Simulation summary

delafossite AlAuO2 in R-3m, initialized in the C2/m phase by r2SCAN → theoretical energy band gap 1.0 eV
BeBrCl in Ima2, +2% uniaxial strain parallel to [001] by HSE06@PBE → theoretical energy band gap 7.0 eV
CrO8V3 in Cmmm, +1.5% (001) biaxial strain by HSE06 → theoretical energy band gap 0.0 eV
AuO2Pb in P63/mmc, +1.6% uniaxial strain parallel to [0001] by PBEsol → theoretical energy band gap 0.0 eV
Co6MgP4 in P-6m2, +2% uniaxial strain parallel to [0001] by LAK → theoretical energy band gap 0.0 eV
AgF6GeRb in P3m1 by PBE → theoretical energy band gap 2.9 eV
CdGa2O6Pb in R-3, under 3 GPa pressure by GLLB-SC → theoretical energy band gap 2.7 eV
LaO3Sc in I4/mcm, under 10 GPa pressure by PBE → theoretical energy band gap 3.3 eV [lab value: LaO3Sc (Pnma) at ambient pressure: band gap = 6.0 eV (onset of optical conductivity)]